First-principles data

With r²SCAN, we obtain for a neutral Mo-on-W antisite defect (MoW) in Ta-W-Mo compound TaW2Mo5 (I4/mmm) (cell size N_atoms = 32) a density of states within about 0.4 eV of the Fermi level of 0.464 states/eV per atom.
With r²SCAN, we obtain for a (10-10) slab of cesium bismuth fluoride (Cs2BiF6) (P-3m1) (16.8-Å-thick slab) a mean distance to the nearest neighbour of 2.338 Å, a distance between the film's outermost nuclei of 14.70 Å and a shortest distance between two atoms of 2.111 Å.
Calculations on the (010) surface of MgCdZn3Te5 (Cm) (8.8 Å film) with HSE06 yield a mean distance to the nearest neighbour of 2.649 Å, a distance between the film's outermost nuclei of 7.296 Å and a shortest distance between two atoms of 2.599 Å.
Calculations on a Bi dopant on a Se site (BiSe) (site 1 of 5) in magnesium cadmium selenide (Mg2Cd3Se5) (Cm) (1 out of 15) with PET-OMat-S (machine-learned potential) yield a substitution energy of 2.66 eV.
Experimentally, bulk PbSe0.5Te0.5 (alloy, Fm-3m) has a band gap of 0.3 eV (300 K, optical gap). Calculations on Pb2SeTe (001) (I41/amd) (9.4-Å-thick slab) with HISS yield a theoretical band gap of 0.86 eV.
Calculations on a neutral S vacancy (VS) (site 3 of 3) in Y8P3S4 (C2/m) (30-atom supercell, elemental reference states) with vdW-DF3-opt1 (remark: doubtful: it includes the strain energy of another functional's geometry) yield a formation energy of 5.04 eV.
With PBEsol, we obtain for a W dopant on a Zn site (WZn) (site 2 of 3) in zinc molybdenum oxide (Zn3Mo2O9) (P21/m) (1 out of 6) (remark: doubtful: the moment doesn't fit the electron count, so bands are partly filled on this k-mesh) a theoretical widest gap near the Fermi level of 2.335 eV and a theoretical gap between filled and empty levels of 0.000 eV.
Calculations on Tl2PdCl3Br (Amm2) with AM05 yield a theoretical widest gap near the Fermi level of 0.912 eV and a theoretical gap between filled and empty levels of 0.834 eV.
Calculations on a (110) slab of Fe-Ga-Al compound FeGaAl (I4mm) (10.7-Å-thick slab) with LDA (remark: doubtful: it includes the strain energy of another functional's geometry) yield a surface energy of 2.17 J/m2.
With HSE06, we obtain for a (001) slab of rubidium thallium bromide (Rb2TlBr3) (Immm) (7.2-Å-thick slab) an ionization energy of 5.33 eV.
Calculations on a (100) slab of Pd-Au-Cu compound Pd4Au2Cu5 (C2/m) (19.2-Å-thick slab) with optB88-vdW (remark: doubtful: it includes the strain energy of another functional's geometry) yield a surface energy of 1.81 J/m2.
With MACE-MPA-0 (machine-learned potential), we obtain for zirconium tantalum silicide (Zr2Ta3Si4) (P21/c) a formation energy of -0.81 eV/atom.
In experiments on bulk CeTi2O6 (C2/m), the band gap is 2.7 eV. With r²SCAN, we obtain for a (11-20) slab of cerium titanium oxide (CeTi2O6) (P-31m) (10.1-Å-thick slab) a theoretical band gap of 1.93 eV.
Calculations on TaPd2Zn (P4/mmm) with PET-OMat-S (machine-learned potential) yield a shear modulus (Hill average) of 69.42 GPa, a Young's modulus (Hill average) of 183.2 GPa, an elastic constant C11 of 286.4 GPa, an elastic constant C12 of 107.0 GPa, an elastic constant C13 of 128.4 GPa and an elastic constant C33 of 226.1 GPa.
With r²SCAN, we obtain for a Ti dopant on a vanadium site (Ti_V) in vanadium tungsten boride (VW2B2) (P4/mbm) (1 out of 6) a lattice constant a of 5.893 Å, a lattice constant c of 3.135 Å, a mean distance from the doped site to its 4 nearest neighbours of 2.384 Å and a change in volume per atom of 0.668 %.
Calculations on Ge substituting for Ga in BaMnGa3 (P4/mmm) (1 in 18) with GAM (remark: doubtful) yield a net spin moment of the cell of 0.001 μB and a largest spin moment on one atom of 2.656 μB.
With LDA, we obtain for the La-In-Al compound La6In2Al (P-62m) a theoretical band gap of 0.00 eV.
Calculations on a (010) slab of Ir-Rh compound Ir5Rh4 (Immm) (8.1-Å-thick slab) with HSE06 yield a density of states within about 0.2 eV of the Fermi level of 0.980 states/eV per atom.
Calculations on a (001) slab of cesium aluminum selenide (CsAlSe2) (C2/c) (16.6-Å-thick slab) with HSEsol yield a theoretical band gap of 3.45 eV.
With r2SCAN+SOC, we obtain for a neutral Zn vacancy (VZn) in Ba-Zn-Al compound BaZnAl3 (I4mm) (45-atom supercell, elemental reference states) a formation energy of 1.49 eV.
Calculations on Au2BrI (P42cm) with LDA (remark: doubtful: it includes the strain energy of another functional's geometry) yield a formation energy of -0.22 eV/atom.
Experiment gives Na2O (Fm-3m) a density of 2.36 g/cm³. Calculations on sodium oxide (Na2O) (P42/mnm) with HSE06 yield a lattice constant a of 5.206 Å, a lattice constant c of 3.643 Å, a density of 2.084 g/cm³, a mean distance to the nearest neighbour of 2.283 Å and a mean distance from Na to its 3 nearest neighbours of 2.292 Å.
With LDA, we obtain for Pb2Sn2S3Se (P4mm) a theoretical band gap of 0.24 eV.
Calculations on a P dopant on a S site (PS) (site 2 of 5) in a sheet of zirconium tin sulfide (ZrSn4S10) (1 out of 20) with optB88-vdW (remark: doubtful) yield an ionization energy of 6.45 eV.
With PBEsol+SOC, we obtain for In substituting for Pt in L10 CoPt (P4/mmm) (25% In) a density of states within about 0.4 eV of the Fermi level of 1.353 states/eV per atom, a net spin moment of the cell of 7.228 μB, a largest spin moment on one atom of 1.659 μB and a largest orbital moment on one atom, in size of 0.101 μB.
Calculations on the (100) surface of Zr3GeO (Cmcm) (5.3 Å film) with HSE06 yield a theoretical band gap of 0.00 eV.
Calculations on copper zinc oxide (Cu2ZnO4) (I41/amd) with PBEsol (remark: not the ground state; doubtful: the moment doesn't fit the electron count, so bands are partly filled on this k-mesh) yield a density of states within about 0.4 eV of the Fermi level of 0.529 states/eV per atom, a spin polarisation near the Fermi level of 17.08 % and a largest spin moment on one atom of 0.826 μB.
Calculations on an Ir dopant on a Cu site (IrCu) in 2H-YCuO2 (12.5% Ir doping) with r²SCAN yield a lattice constant a of 3.548 Å, a lattice constant c of 11.34 Å, a mean distance from the doped site to its 2 nearest neighbours of 1.885 Å and a change in volume per atom of 0.886 %.
With PBEsol, we obtain for a (010) slab of sodium mercury selenide (NaHgSe) (C2/m) (5.4-Å-thick slab) an ionization energy of 4.71 eV.
Calculations on a Cr dopant on an Al site (CrAl) (next to 3 C) in Al6C3N2 (R-3m) (1 out of 18) with GAM (remark: doubtful: it includes the strain energy of another functional's geometry) yield a substitution energy of 0.79 eV.
With HSE06, we obtain for V substituting for Sn (next to 2 S and 4 Te) in TiSn3S4Te4 (C2) (1 in 6) a density of states within about 0.4 eV of the Fermi level of 0.214 states/eV per atom.
Calculations on Si5Ge4Sn (C2) with PBEsol yield a formation energy of 0.03 eV/atom.